First-principles data

DFT-PBEsol gives Ca5PdCd4 (space group P4/mmm) an isotropic shear modulus μ (Hill approximation) of 15.50 GPa, an E$_{Hill}$ of 41.14 GPa, an elastic tensor component C$_{11}$ of 49.79 GPa, an elastic tensor component C$_{12}$ of 37.32 GPa, an elastic tensor component C$_{13}$ of 33.81 GPa and an elastic tensor component C$_{33}$ of 48.49 GPa.
EAM (force field) predicts that Co3Ni2 (space group R-3m) has an isotropic shear modulus μ (Hill approximation) of 70.05 GPa, an E$_{Hill}$ of 185.8 GPa, an elastic tensor component C$_{11}$ of 300.9 GPa, an elastic tensor component C$_{12}$ of 129.5 GPa, an elastic tensor component C$_{13}$ of 104.5 GPa and an elastic tensor component C$_{33}$ of 322.8 GPa.
DFT-r2SCAN predicts that MgGa2GeN4 (space group Pmm2) (on the lattice of MgGa2SnN4) has an isotropic shear modulus μ (Hill approximation) of 90.22 GPa, an E$_{Hill}$ of 215.7 GPa, a Poisson's ratio (Hill) of 0.195, a longitudinal acoustic velocity (polycrystalline average) of 7.053 km s⁻¹ and a polycrystalline transverse sound velocity of 4.340 km s⁻¹.
SevenNet-l3i5 (machine-learned potential) predicts that PbCa$_{3}$O$_{4}$ (space group #221) has an isotropic shear modulus μ (Hill approximation) of 53.12 GPa, an E$_{Hill}$ of 134.0 GPa, an elastic tensor component C$_{11}$ of 172.6 GPa, an elastic tensor component C$_{12}$ of 54.04 GPa, an elastic tensor component C$_{44}$ of 49.36 GPa and a Poisson's ratio (Hill) of 0.261.
MACE-MPA-0 (machine-learned potential) predicts that NbMnNiAl (space group #216) (lattice fixed to that of NbMnIrAl) has an isotropic shear modulus μ (Hill approximation) of 43.30 GPa, an E$_{Hill}$ of 112.7 GPa, an elastic tensor component C$_{11}$ of 125.6 GPa, an elastic tensor component C$_{12}$ of 78.86 GPa, an elastic tensor component C$_{44}$ of 65.34 GPa and a Poisson's ratio (Hill) of 0.301.
rVV10 gives R-Nb$_{2}$O$_{5}$ an isotropic shear modulus μ (Hill approximation) of 50.99 GPa, an E$_{Hill}$ of 137.6 GPa, a Poisson's ratio (Hill) of 0.349, a longitudinal acoustic velocity (polycrystalline average) of 7.086 km s⁻¹, a polycrystalline transverse sound velocity of 3.414 km s⁻¹ and a Θ$_{D}$ (elastic) of 469.5 K. As measured, Nb2O5 (P2/m) has a shear modulus of 58.5 GPa (polycrystal, 295 K, sonic resonance) and a Poisson's ratio of 0.32 (polycrystal, 295 K, sonic resonance). As measured, Nb2O5 (phase not stated) has a Young's modulus of 150 GPa (ceramic, 293 K, hot pressed, approximate).
PET-OMat-S (machine-learned potential) predicts that Cr$_{6}$PdGa (space group #200) has an isotropic shear modulus μ (Hill approximation) of 82.15 GPa, an E$_{Hill}$ of 218.7 GPa, an elastic tensor component C$_{11}$ of 374.9 GPa, an elastic tensor component C$_{12}$ of 136.4 GPa, an elastic tensor component C$_{44}$ of 63.76 GPa and a Poisson's ratio (Hill) of 0.331.
EAM (force field) gives PtAu$_{3}$Pd$_{3}$Al (space group #15) an isotropic shear modulus μ (Hill approximation) of 39.11 GPa, an E$_{Hill}$ of 108.1 GPa, a Poisson's ratio (Hill) of 0.382, a longitudinal acoustic velocity (polycrystalline average) of 3.701 km s⁻¹, a polycrystalline transverse sound velocity of 1.617 km s⁻¹ and a Θ$_{D}$ (elastic) of 217.1 K.
PET-MAD-S 1.6 (machine-learned potential) gives Al$_{4}$GaP$_{5}$ (space group #82) an isotropic shear modulus μ (Hill approximation) of 47.85 GPa, an E$_{Hill}$ of 119.6 GPa, an elastic tensor component C$_{11}$ of 133.6 GPa, an elastic tensor component C$_{12}$ of 47.15 GPa, an elastic tensor component C$_{13}$ of 58.32 GPa and an elastic tensor component C$_{33}$ of 122.7 GPa.
PET-OMat-S (machine-learned potential) predicts that Co$_{8}$Ge (space group #139) has an isotropic shear modulus μ (Hill approximation) of 83.86 GPa, an E$_{Hill}$ of 215.1 GPa, an elastic tensor component C$_{11}$ of 289.2 GPa, an elastic tensor component C$_{12}$ of 84.53 GPa, an elastic tensor component C$_{13}$ of 123.7 GPa and an elastic tensor component C$_{33}$ of 241.8 GPa.
MACE-MPA-0 (machine-learned potential) predicts that CoPt$_{5}$Zn$_{4}$ (space group #123) has an isotropic shear modulus μ (Hill approximation) of 72.61 GPa, an E$_{Hill}$ of 193.0 GPa, an elastic tensor component C$_{11}$ of 310.0 GPa, an elastic tensor component C$_{12}$ of 103.1 GPa, an elastic tensor component C$_{13}$ of 154.9 GPa and an elastic tensor component C$_{33}$ of 248.2 GPa.
SevenNet-l3i5 (machine-learned potential) predicts that HfVRuNi (space group #99) has an isotropic shear modulus μ (Hill approximation) of 35.24 GPa, an E$_{Hill}$ of 99.54 GPa, an elastic tensor component C$_{11}$ of 234.1 GPa, an elastic tensor component C$_{12}$ of 157.6 GPa, an elastic tensor component C$_{13}$ of 161.6 GPa and an elastic tensor component C$_{33}$ of 280.3 GPa.
MACE-MPA-0 (machine-learned potential) predicts that SrSnTi$_{2}$O$_{6}$ (space group #146) (remark: doubtful: it relaxed to a cell whose proportions differ from the given one's by over 8%) has an isotropic shear modulus μ (Hill approximation) of 22.39 GPa, an E$_{Hill}$ of 59.37 GPa, an elastic tensor component C$_{11}$ of 159.5 GPa, an elastic tensor component C$_{12}$ of 73.72 GPa, an elastic tensor component C$_{13}$ of 28.13 GPa and an elastic tensor component C$_{33}$ of 47.68 GPa.
PET-OMAD-S (machine-learned potential) predicts that RbSc2TlSe4 (space group P-6m2) has an isotropic shear modulus μ (Hill approximation) of 24.67 GPa, an E$_{Hill}$ of 62.41 GPa, an elastic tensor component C$_{11}$ of 73.01 GPa, an elastic tensor component C$_{12}$ of 27.51 GPa, an elastic tensor component C$_{13}$ of 28.35 GPa and an elastic tensor component C$_{33}$ of 85.16 GPa.
PET-OMat-S (machine-learned potential) predicts that Sr$_{4}$MgZn$_{3}$Ge$_{4}$ (space group #12) has an isotropic shear modulus μ (Hill approximation) of 28.42 GPa, an E$_{Hill}$ of 68.19 GPa, a highest zone-center phonon frequency of the computed cell of 297.1 cm-1, a relative energy E$_{rel}$ (reference: Imm2 ordering) of -0.281 meV/atom, a Poisson's ratio (Hill) of 0.200 and a longitudinal acoustic velocity (polycrystalline average) of 4.046 km s⁻¹.
PET-OMAD-S+D3(BJ) (machine-learned potential) predicts that C$_{7}$H$_{5}$As (space group #7) has an isotropic shear modulus μ (Hill approximation) of 3.61 GPa, an E$_{Hill}$ of 9.53 GPa and a Poisson's ratio (Hill) of 0.319.
EAM (force field) gives Co2PtNi (space group P4/mmm) an isotropic shear modulus μ (Hill approximation) of 58.15 GPa, an E$_{Hill}$ of 158.9 GPa, an elastic tensor component C$_{11}$ of 235.1 GPa, an elastic tensor component C$_{12}$ of 176.3 GPa, an elastic tensor component C$_{13}$ of 178.6 GPa and an elastic tensor component C$_{33}$ of 241.3 GPa.
DFT-PBEsol predicts that Ti$_{3}$S (space group #182) has an isotropic shear modulus μ (Hill approximation) of 33.83 GPa, an E$_{Hill}$ of 93.33 GPa, an elastic tensor component C$_{11}$ of 188.0 GPa, an elastic tensor component C$_{12}$ of 99.26 GPa, an elastic tensor component C$_{13}$ of 103.9 GPa and an elastic tensor component C$_{33}$ of 169.7 GPa.
Stillinger-Weber (force field) gives CdHg$_{3}$Zn$_{3}$S$_{7}$ (space group #160) an isotropic shear modulus μ (Hill approximation) of 30.59 GPa, an E$_{Hill}$ of 81.69 GPa, an elastic tensor component C$_{11}$ of 130.1 GPa, an elastic tensor component C$_{12}$ of 60.37 GPa, an elastic tensor component C$_{13}$ of 58.21 GPa and an elastic tensor component C$_{33}$ of 129.5 GPa.
DFT-r2SCAN gives Hf$_{2}$NbGeO$_{8}$ (space group #65) an isotropic shear modulus μ (Hill approximation) of 113.9 GPa, an E$_{Hill}$ of 290.4 GPa, a Poisson's ratio (Hill) of 0.274, a longitudinal acoustic velocity (polycrystalline average) of 6.865 km s⁻¹, a polycrystalline transverse sound velocity of 3.829 km s⁻¹ and a Θ$_{D}$ (elastic) of 561.0 K.
PET-OMAD-S+D3(BJ) (machine-learned potential) predicts that SnSiSSe$_{3}$ (space group #11) (remark: doubtful: it relaxed to a cell whose proportions differ from the given one's by over 8%) has an isotropic shear modulus μ (Hill approximation) of 26.42 GPa, an E$_{Hill}$ of 66.61 GPa and a Poisson's ratio (Hill) of 0.261.
PET-OMAD-S (machine-learned potential) gives ZnGeTe$_{2}$ (space group #123) an isotropic shear modulus μ (Hill approximation) of 31.30 GPa, an E$_{Hill}$ of 79.64 GPa, an elastic tensor component C$_{11}$ of 96.22 GPa, an elastic tensor component C$_{12}$ of 53.49 GPa, an elastic tensor component C$_{13}$ of 24.29 GPa and an elastic tensor component C$_{33}$ of 128.3 GPa.
EAM (force field) predicts that Co2PtNi3 (space group R-3m) has an isotropic shear modulus μ (Hill approximation) of 68.91 GPa, an E$_{Hill}$ of 185.4 GPa, an elastic tensor component C$_{11}$ of 295.0 GPa, an elastic tensor component C$_{12}$ of 168.6 GPa, an elastic tensor component C$_{13}$ of 132.3 GPa and an elastic tensor component C$_{33}$ of 345.0 GPa.
PET-MAD-S 1.6 (machine-learned potential) gives LaCaPS (space group #166) an isotropic shear modulus μ (Hill approximation) of 15.24 GPa, an E$_{Hill}$ of 41.57 GPa, an elastic tensor component C$_{11}$ of 79.77 GPa, an elastic tensor component C$_{12}$ of 58.34 GPa, an elastic tensor component C$_{13}$ of 33.37 GPa and an elastic tensor component C$_{33}$ of 63.09 GPa.
PET-OMat-S+D3(BJ) (machine-learned potential) gives Al$_{3}$TeSe$_{2}$ (space group #12) an isotropic shear modulus μ (Hill approximation) of 13.60 GPa, an E$_{Hill}$ of 33.86 GPa and a Poisson's ratio (Hill) of 0.245.
MACE-MPA-0 (machine-learned potential) gives NaLiGe$_{2}$Cl$_{6}$ (space group #146) an isotropic shear modulus μ (Hill approximation) of 2.77 GPa, an E$_{Hill}$ of 7.37 GPa, an elastic tensor component C$_{11}$ of 15.04 GPa, an elastic tensor component C$_{12}$ of 6.45 GPa, an elastic tensor component C$_{13}$ of 2.39 GPa and an elastic tensor component C$_{33}$ of 12.75 GPa.
DFT-r2SCAN predicts that CaCrF$_{6}$ (space group #148) has an isotropic shear modulus μ (Hill approximation) of 15.91 GPa, an E$_{Hill}$ of 32.80 GPa, an elastic tensor component C$_{11}$ of 28.54 GPa, an elastic tensor component C$_{12}$ of -10.56 GPa, an elastic tensor component C$_{13}$ of 11.94 GPa and an elastic tensor component C$_{33}$ of 47.56 GPa.
MACE-MPA-0 (machine-learned potential) gives MoTlF$_{6}$ (space group #225) an isotropic shear modulus μ (Hill approximation) of 2.76 GPa, an E$_{Hill}$ of 7.72 GPa, an elastic tensor component C$_{11}$ of 21.48 GPa, an elastic tensor component C$_{12}$ of 8.54 GPa, an elastic tensor component C$_{44}$ of 1.42 GPa and a Poisson's ratio (Hill) of 0.400.
DFT-r2SCAN predicts that Hg3Mg3SSe5 (space group P3m1) has an isotropic shear modulus μ (Hill approximation) of 15.45 GPa, an E$_{Hill}$ of 42.11 GPa, an elastic tensor component C$_{11}$ of 73.10 GPa, an elastic tensor component C$_{12}$ of 43.40 GPa and an elastic tensor component C$_{13}$ of 36.43 GPa.
PET-OMat-S (machine-learned potential) predicts that Ba$_{2}$Cu$_{2}$Cr$_{2}$TeS$_{5}$ (space group #6) has an isotropic shear modulus μ (Hill approximation) of 29.73 GPa, an E$_{Hill}$ of 75.80 GPa, a Poisson's ratio (Hill) of 0.275, a longitudinal acoustic velocity (polycrystalline average) of 4.408 km s⁻¹, a polycrystalline transverse sound velocity of 2.456 km s⁻¹ and a Θ$_{D}$ (elastic) of 289.3 K.
SevenNet-0 (machine-learned potential) gives WPtNi$_{2}$Al$_{4}$ (space group #160) an isotropic shear modulus μ (Hill approximation) of 17.28 GPa, an E$_{Hill}$ of 49.96 GPa, an elastic tensor component C$_{11}$ of 192.0 GPa, an elastic tensor component C$_{12}$ of 139.5 GPa, an elastic tensor component C$_{13}$ of 122.2 GPa and an elastic tensor component C$_{33}$ of 228.6 GPa.
DFT-PBEsol predicts that BaTeWO$_{6}$ (space group #143) has an isotropic shear modulus μ (Hill approximation) of 19.82 GPa, an E$_{Hill}$ of 52.59 GPa, an elastic tensor component C$_{11}$ of 113.5 GPa, an elastic tensor component C$_{12}$ of 82.80 GPa and an elastic tensor component C$_{13}$ of 27.84 GPa.